Computed values

Formula, Symmetry, Case, experiment, Functional, Remark, Result
AuInCl4, "C2/m, No. 12", under an applied pressure of 2 GPa, -, PBE+D3(BJ), doubtful, shortest distance from Au to its first shell of neighbours 2.681 Å; longest distance from Au to its first shell of neighbours 2.681 Å
WMo2, "P-3m1, No. 164", -, -, r2SCAN meta-GGA, -, density of states within about 0.2 eV of the Fermi level 0.507 states/eV per atom; mean Fermi velocity 7.916 10⁵ m/s
CdZnV2O7, "C2, No. 5", -, -, r²SCANh, -, computed band gap 3.57 eV
berlinite (AlPO4), "P3121, No. 152", -0.8% (11-20) biaxial strain, -, r2SCAN meta-GGA, doubtful, mean distance to the nearest neighbour 1.559 Å; strain normal to the (11-20) plane 0.291 %
zinc-blende ZnS, -, -, band gap = 3.6 eV (sphalerite), GW (G₀W₀@PBE), -, computed smallest direct gap 3.333 eV
MoSTe, "R3m, No. 160", -, -, r²SCAN+rVV10, -, lowest optical phonon at the zone centre (negative if imaginary) 164.8 cm⁻¹
Nb2Ge3C5, "R3m, No. 160", -, -, PET-OMAD-S (machine-learned potential), -, shear modulus (Hill average) 78.87 GPa; Young's modulus (Hill average) 206.0 GPa; elastic constant C11 309.4 GPa; elastic constant C12 101.3 GPa; elastic constant C13 111.0 GPa; elastic constant C33 327.3 GPa
HfVNbS6, P3m1, -, -, PBE+D3(BJ), -, magnetic moment 0.12 μB per atom
Al3As2Sb, "I-4m2, No. 119", atomic ordering with I-4m2 symmetry, -, r2SCAN meta-GGA, -, computed band gap 1.49 eV
Ag3Cu2NiSn2, "Pm, No. 6", -, -, PET-OMat-S (machine-learned potential), -, shear modulus (Hill average) 23.72 GPa; Young's modulus (Hill average) 65.17 GPa
Cs2ZrF4Br2, "P4/mmm, No. 123", +1% axial strain in the [001] direction, -, DFT (PBE), -, lattice constant a 4.517 Å; density 3.873 g/cm³; mean distance to the nearest neighbour 2.630 Å; shortest distance from Zr to its first shell of neighbours 1.982 Å; longest distance from Zr to its first shell of neighbours 1.982 Å; mean transverse strain -0.024 %
Al2NP, "P3m1, No. 156", -2% (0001) biaxial strain, -, AM05, -, lowest optical phonon at the zone centre (negative if imaginary) 144.5 cm⁻¹
SnO, "Pmn21, No. 31", -, SnO (P4/nmm): smallest direct gap = 2.5 eV, LDA (VWN), -, computed smallest direct gap 1.869 eV
AuCl, -, "sheet, -1% biaxial strain in its plane", -, DFT (PBE), -, ionization energy 5.81 eV
Fe14CoNi, "Cmmm, No. 65", -1% (001) biaxial strain, -, DFT (PBE), -, volume 11.4 Å³ per atom
elpasolite Cs2AgSbCl6, -, +5.4% shear deformation between [110] and [001], "unstrained Cs2AgSbCl6 (Fm-3m): highest zone-centre phonon = 288 cm⁻¹ (powder, Raman)", DFT (PBEsol), without LO-TO splitting, highest zone-center phonon 269 cm⁻¹
Cs2LiSbI6, Fm-3m, -, -, PW91, -, computed smallest direct gap 2.173 eV
Ca4InBi, "P4mm, No. 99", -, -, PET-MAD-S 1.6 (machine-learned potential), -, shear modulus (Hill average) 16.77 GPa; Young's modulus (Hill average) 42.13 GPa; elastic constant C11 37.13 GPa; elastic constant C12 21.02 GPa; elastic constant C13 21.12 GPa; elastic constant C33 67.05 GPa
ZrTiPt2Si4, "Pm, No. 6", -, -, PET-MAD-S 1.6 (machine-learned potential), without LO-TO splitting, highest zone-center phonon 384 cm⁻¹
PtCd2Zn, "P4/mmm, No. 123", +2% axial strain in the [001] direction, -, DFT (PBE), -, density of states within about 0.2 eV of the Fermi level 0.343 states/eV per atom; mean Fermi velocity 9.735 10⁵ m/s
MnP-type VAs, -, "+3% (010) biaxial strain, out-of-plane dimension fixed", -, DFT-LDA, -, density of states within about 0.2 eV of the Fermi level 0.699 states/eV per atom
In6AlPAs6, "Cm, No. 8", +2% (010) biaxial strain, -, SevenNet-0+D3(BJ) (machine-learned potential), -, volume 27.6 Å³ per atom
Si5Ge3, "P-43m, No. 215", -, -, GFN1-xTB (tight binding), -, volume 22.8 Å³ per atom
In2Ga2AlN5, Imm2, -1% biaxial strain in the (001) plane, -, DFT-LDA, -, hole mass (harmonic mean over directions) 0.280 m_e